[r²SCAN+SOC] Zr4Ti4ZnAg3 in No. 107: cell volume per atom = 18.9 Å³ per atom
[DFT-PBEsol] PdCo2Sn4 in C2/m, -0.8% biaxial strain in the (100) plane: cell volume per atom = 18.1 Å³ per atom
[DFT-r2SCAN] Mg3Ni2PdGa3 in No. 174, uniaxial strain ∥ [11-20]: +2%: cell volume per atom = 15.0 Å³ per atom
[DFT-PBEsol] Eu2AuGe in No. 225: cell volume per atom = 24.2 Å³ per atom
[BEEF-vdW] RuCu4Al2 in No. 107: cell volume per atom = 13.5 Å³ per atom
[PET-OMAD-S (machine-learned potential)] Cs2GeCl5Br in I4mm, +3% uniaxial strain along [001]: cell volume per atom = 30.7 Å³ per atom
[EAM (force field)] Pd5Cu in P-6m2: cell volume per atom = 14.4 Å³ per atom
[MACE-MPA-0 (machine-learned potential)] cubic KNbO3, uniaxial strain ∥ [001]: +0.5%: cell volume per atom = 13.4 Å³ per atom; vs experimental value: unstrained KNbO3 (P4mm): volume = 12.98 Å³/atom (diffraction)
[r²SCAN+D3(BJ)] ZrSeTe in No. 11, pressure: 4 GPa: cell volume per atom = 25.7 Å³ per atom
[PET-OMAD-S (machine-learned potential)] InAl3BN5 in R3m: cell volume per atom = 10.5 Å³ per atom
[DFT-r2SCAN] RuMo4Ni in P3m1, at 10 GPa: cell volume per atom = 14.2 Å³ per atom
[DFT-PBEsol] SmTi2AlN in No. 123, pressure: 3 GPa: cell volume per atom = 16.0 Å³ per atom
[DFT-PBEsol] CoAuCuBi3 in P-3m1, -0.8% biaxial strain in the (11-20) plane: cell volume per atom = 21.1 Å³ per atom
[DFT-r2SCAN] Sr2OTe in No. 129, pressure: 2 GPa: cell volume per atom = 26.3 Å³ per atom
[DFT-r2SCAN] BaCa3Mg4Bi4H4 in No. 107: cell volume per atom = 23.2 Å³ per atom
[LAK] HfRh2Cu in No. 123: cell volume per atom = 15.3 Å³ per atom